At the GGA-PBE level, the CuMnAs (100) surface (space group P4/nmm) (7.1-Å-thick slab) (remark: not the ground state) shows a magnetic moment of 1.04 Bohr magnetons per atom.

At the r2SCAN meta-GGA level, Cd$_{Ga}$ in GaAl$_{3}$O$_{6}$ (space group R3) (1 of 4 replaced) shows a calculated max. energy gap near E$_{F}$ of 4.821 eV and a calculated energy of the lowest unoccupied state relative to the highest occupied state of 0.000 eV. In experiments on GaAl3O6 (alloy, R-3c), the band gap is 7.88 eV (film, XPS energy-loss onset).

According to WC, Zn substituting for Ga (next to 4 Sb) in Ga2AlAsSb2 (space group P21) (1 in 8) has a calculated energy of the lowest unoccupied state relative to the highest occupied state of 0.000 eV.

According to PET-OMat-S (machine-learned potential), WGeSi (space group Cmcm) (remark: without LO-TO splitting) has a highest-frequency Γ mode without LO–TO splitting of 360 cm-1.

At the RPBE+D3 level, As$_{S}^{0}$ (site 2 of 3) in a sheet of As$_{4}$S$_{3}$Se$_{3}$ (30-atom cell, chemical potentials of the pure elements) (remark: doubtful: it includes the strain energy of another functional's geometry) shows a ΔE$_{f}$ of 1.20 eV.

According to GGA-PBE, a neutral In-on-Ga antisite in In2AlGaO6 (space group R3) (40-atom cell) has an avg. 1NN radial relaxation around the defect (+ outward, − inward) of 0.110 angstrom and a displacement d$_{max}$ of the most displaced host atom of 0.159 angstrom.

According to GGA-PBE, the (10-10) surface of Rb2SnF6 (space group P-3m1) (10.7 Å film) has a calculated band gap E$_{g}$ of 5.38 eV.

At the GGA-PBEsol level, the (010) surface of InSe (space group Pnnm) (16.6 Å film) shows an E$_{vac}$ − E$_{F}$ of 4.32 eV. In experiments on InSe (R3m), the work function is 4.5 eV ((001) face, XPS secondary-electron cutoff).

According to r2SCAN meta-GGA, a (001)-oriented surface of calcium carbide (CaC$_{2}$) (space group I4/mmm) (15.8-Å-thick slab) has an E$_{vac}$ − E$_{CBM}$ of 4.46 eV.

According to rVV10, GeBi$_{2}$Te$_{4}$ (space group R$\bar{3}$m) has a lattice parameter a of 4.434 angstrom, a unit cell dimension c of 41.83 angstrom, a calculated density of 7.002 g/cm3, a mean nearest-neighbor separation of 3.092 angstrom and a mean spacing of neighbouring layers of 13.94 angstrom. Experiment gives it a = 4.322 Å (trigonal) and a density of 7.512 g/cm³ (trigonal, calculated from X-ray cell).

According to r2SCAN meta-GGA, In$_{Cd}$ (next to 6 S) in Cd$_{4}$S$_{3}$Te (space group R$\bar{3}$m) (1 of 16 replaced) has a substitutional energy of 0.05 eV.

According to GGA-PBE, the alpha-lithium aluminate (11$\bar{2}$0) surface (5.7-Å-thick slab) has an ionisation energy of 6.00 eV.

According to GGA-PBEsol, a thin film exposing the (010) face of Sn$_{2}$GeSi (thickness: approx. 8 Å, indexing: ordered cell, substitution: C for outermost Ge) has an E$_{vac}$ − E$_{F}$ of 4.21 eV.

At the DFT-LDA level, Cd4Zn2TeS5 (space group C2) shows an enthalpy of mixing ΔH$_{mix}$ from the C2 end members Cd$_{2}$ZnTe$_{3}$ and Cd$_{2}$ZnS$_{3}$ of 20.43 meV per atom.

According to GGA-PBEsol, Sn$_{2}$GeSeTe$_{2}$ (space group P3m1) has an elastic modulus C$_{33}$ of 55.78 GPa, an elastic modulus C$_{44}$ of 35.67 GPa, a Poisson's ratio (Voigt–Reuss–Hill average) of 0.242, an isotropic aggregate V$_{P}$ of 3.531 km/s, a transverse wave speed c$_{T}$ in a polycrystalline solid of 2.060 km/s and a Debye temperature from elastic wave velocities of 224.4 K.

According to r2SCAN meta-GGA, the Co$_{2}$PdNi$_{2}$ (110) surface (space group I4mm) (7.1-Å-thick slab) has a magnetic moment of 1.15 Bohr magnetons per atom.